First-principles data

| crystal | symmetry | system | method | result | observed |
|---|---|---|---|---|---|
| HoO4V | I4_1/amd | - | r2SCAN+rVV10 | bulk modulus 153 GPa | bulk modulus 143 GPa (powder, high-pressure X-ray diffraction in argon) |
| Ca8Sn | I4/mmm | face: (0 0 1) | r2SCAN, with faces that a learned potential relaxed and DFT didn't | formation energy of a 5 nm particle, from slabs that a learned potential relaxed and DFT didn't -0.020 eV per atom | - |